* S [P3_121, No. 152]: PBEsol volume 24.9 Å³ per atom [measured: S (Fddd): volume 25.32 Å³/atom (diffraction)]
* TiW3CN3 [P3m1, No. 156]: PBE (remark: doubtful) electronic density of states near the Fermi level (within about 0.2 eV) 0.449 states/eV per atom, maximum site-projected spin moment 0.357 μ_B
* indium gallium aluminum phosphide InGaAlP3 [P3m1, No. 156], +2.25% equibiaxial strain in (11-20): GFN1-xTB (tight binding) energy relative to the unstrained structure 9.663 meV atom⁻¹, average in-plane stress (tensile positive) 2.933 GPa
* hafnium tin oxide Hf2SnO6 [P-3m1, No. 164]: r2SCAN (remark: doubtful: it includes the strain energy of another functional's geometry) formation energy -3.12 eV atom⁻¹
* Sn3SiGe2 [Imm2, No. 44]: PBEsol lattice parameter a 4.266 Å, length of lattice vector b 4.292 Å, c 18.30 Å, density ρ 5.247 g/cm³, average nearest-neighbor distance 2.586 Å, distance from silicon to the closest atom in its first coordination shell 2.494 Å
* zirconium molybdenum nitride ZrMoN2 [P-6m2, No. 187], +1.5% equibiaxial strain in (0001): PBE electronic density of states near the Fermi level (within about 0.2 eV) 0.260 states/eV per atom, mean Fermi velocity ⟨vF⟩ 2.280 10⁵ m/s
* Sn2CGe [R3m, No. 160]: PBE formation energy 0.65 eV atom⁻¹
* MoSeTe [Pm]: PBE+D2 calculated direct band gap 0.809 eV
* La8O8STe3 [P4/mmm, No. 123], using the Lu8O8STe3 cell parameters: PBEsol average nearest-neighbor distance 2.441 Å, avg. NN distance at the La site (4 neighbors) 2.257 Å
* tantalum tungsten nitride Ta3W2N5 [Amm2, No. 38]: PBEsol electronic density of states near the Fermi level (within about 0.2 eV) 0.353 states/eV per atom
* Ti-Mo compound TiMo [Pm-3m, No. 221]: r2SCAN electronic density of states near the Fermi level (within about 0.2 eV) 1.724 states/eV per atom, total energy with respect to the Cmmm structure 61.34 meV atom⁻¹
* Na2TeO4 [Fddd]: PBE Debye temperature (elastic) 274.6 K
* barium zirconium tin oxide Ba2ZrSnO6 [P4/mmm, No. 123], ε_biax = +2.4% in the (110) plane, all other strains zero: PBEsol calculated direct band gap 3.055 eV [measured: unstrained BaZr0.5Sn0.5O3 (alloy, Pm-3m): band gap 4.2 eV (UV-vis diffuse reflectance at room temperature)]
* BaZrNi8Sn2 [Cmmm], -1.5% uniaxial strain along [100]: PBE largest Zr–ligand distance in the first coordination shell 3.292 Å, average lateral strain 0.497 %
* SnGe4Pb [P2_1, No. 4]: MACE-MPA-0 (machine-learned potential) (remark: without LO-TO splitting) maximum zone-center phonon frequency (no LO-TO splitting) 221 1/cm
* AlB2As3 [P-6m2, No. 187]: PBE+D3(BJ) density ρ 4.308 g/cm³, average nearest-neighbor distance 2.095 Å, lattice parameter a 3.387 Å, avg. NN distance at the As site (3 neighbors) 2.157 Å